| compound | symmetry | system | method | result | measured |
|---|---|---|---|---|---|
| SrMgTiPt2 | I-4m2, no. 119 | - | GGA-PBEsol | elastic constant C33 149.3 GPa; elastic constant C44 26.70 GPa; Poisson's ratio (Hill average) 0.364; longitudinal speed of sound in a polycrystal 3.889 km/s; transverse speed of sound in a polycrystal 1.799 km/s; elastic Debye temperature 219.8 K | - |
| SrAuAl3 | I4mm, no. 107 | - | GGA-PBEsol | elastic constant C33 117.6 GPa; elastic constant C44 47.37 GPa; Drude plasma energy (mean over directions) 5.365 eV; Drude plasma energy (in the basal plane) 5.400 eV; resistivity times mean free path, ρλ (mean over directions) 13.58 10⁻¹⁶ Ω m²; resistivity times mean free path, ρλ (in the basal plane) 12.91 10⁻¹⁶ Ω m² | - |
| Ga2AlBP4 | Amm2, no. 38 | -4.5% uniaxial strain along [010], other dimensions held | r²SCAN | lowest optical phonon at the zone centre (negative if imaginary) 82.60 cm⁻¹ | - |
| ottemannite ditin trisulfide | - | -0.5% biaxial strain in the (001) plane | rVV10 | lowest optical phonon at the zone centre (negative if imaginary) 30.83 cm⁻¹ | - |
| CuAlSSe | Cc, no. 9 | - | r²SCAN | electron effective mass 0.19 electron masses | - |
| ordered Cs0.6Li0.4Br | Imm2, no. 44 | - | MS-PBEl | volume 37.5 Å³ per atom | - |
| CsZnTlF4 | I4mm | - | LDA | formation energy -2.62 eV per atom | - |
| L12 CrPt3 | Pm-3m | -0.75% biaxial strain in the (001) plane | LAK | magnetic moment 0.83 μB per atom | CrPt3 (Pm-3m): net moment 0.63 μB/atom (from the magnetisation, on an annealed alloy) |
| Mo3S2Se2Te2 | P3m1 | - | rVV10 | volume 21.9 Å³ per atom | - |
| BaYSe2F | P4/mmm, no. 123 | - | QSGW | computed band gap 3.28 eV | - |
| TiSiC2 | P-4m2, no. 115 | at 6 GPa | r²SCAN | change in volume -2.901 % | - |
| BeOsSi | I4mm | - | B3LYP | computed band gap 1.58 eV | - |